Simulation summary

| Compound | Symmetry | Method | Reuss lower bound on the bulk modulus at room temperature from GGA-PBEsol [GPa] | lab value |
|---|---|---|---|---|
| C₂MoTi | P6₃/mmc | PBEsol, Reuss's bound at 300 K | 313 | - |
| TaH2 | P63mc | PBEsol, Reuss's bound at 300 K | 179 | - |
| CeRh4B4 | P42/nmc | PBEsol, Reuss's bound at 300 K | 239.5 | - |
| VP₂ (vanadium diphosphide) | C2/m | PBEsol, Reuss's bound at 300 K | 161.6 | - |
| Ni₂PSn | Pnma | PBEsol, Reuss's bound at 300 K | 135.8 | - |
| BBeNb | P6̄m2 | PBEsol, Reuss's bound at 300 K | 230 | - |
| AlPdYb | Pnma | PBEsol, Reuss's bound at 300 K | 84.8 | - |
| C₅Hf₃HoTa | R3m | PBEsol, Reuss's bound at 300 K | 232 | - |
| ThSi (thorium monosilicide) | Pnma | PBEsol, Reuss's bound at 300 K | 100 | - |
| trigonal BaSi2 | P-3m1 | PBEsol, Reuss's bound at 300 K | 53.4 | BaSi2 (Pnma): bulk modulus 27.94 GPa (powder, high-pressure X-ray diffraction) |
| H-phase AlNTi₂ | - | PBEsol, Reuss's bound at 300 K | 159 | bulk modulus 169 GPa (MAX phase) |
| AlHf₃N | Cmcm | PBEsol, Reuss's bound at 300 K | 155 | AlHf3N (phase not stated): bulk modulus 149 GPa (ceramic) |
| As₆Ir₇Mg₄ | Im3̄m | PBEsol, Reuss's bound at 300 K | 166.5 | - |
| B₂C₂Sm | P4/mbm | PBEsol, Reuss's bound at 300 K | 157 | - |
| LuMoC2 | Pnma | PBEsol, Reuss's bound at 300 K | 211.9 | - |
| C₂MoZr | P6₃/mmc | PBEsol, Reuss's bound at 300 K | 294 | - |
| B2 LaMg | Pm3̄m | PBEsol, Reuss's bound at 300 K | 34.8 | - |
| Nd3ThN4 | Pm-3m | PBEsol, Reuss's bound at 300 K | 158 | - |
| AlPmSi | I4₁md | PBEsol, Reuss's bound at 300 K | 87 | - |
| AcClF₄K₂ | P4/mmm | PBEsol, Reuss's bound at 300 K | 26 | - |
| Ga₄LiYb | P6̄m2 | PBEsol, Reuss's bound at 300 K | 55 | - |
| DyInPb₂ | P4/mmm | PBEsol, Reuss's bound at 300 K | 54.6 | - |
| Al₂NiY | Cmcm | PBEsol, Reuss's bound at 300 K | 92.1 | - |
| CdMg₂Pb₂Pd₅ | I4/m | PBEsol, Reuss's bound at 300 K | 105 | - |
| TcY₃ | Pnma | PBEsol, Reuss's bound at 300 K | 61.7 | - |
| Hg₂Na₂Sm₃Tl₂ | I4/mmm | PBEsol, Reuss's bound at 300 K | 19 | - |
| CGe₃Zr₅ | P6₃/mcm | PBEsol, Reuss's bound at 300 K | 140.5 | - |
| Mg2Zn2Mo5N9 | R3m | PBEsol, Reuss's bound at 300 K | 259.4 | - |
| ErMgTl | P6̄2m | PBEsol, Reuss's bound at 300 K | 57.8 | - |
| B33 nitinol | - | PBEsol, Reuss's bound at 300 K | 156 | TiNi (phase not stated): bulk modulus 140 GPa |
| Cu₃P₈Si₅ | Pmm2 | PBEsol, Reuss's bound at 300 K | 101.7 | - |
| B₄TaTi | Immm | PBEsol, Reuss's bound at 300 K | 282 | - |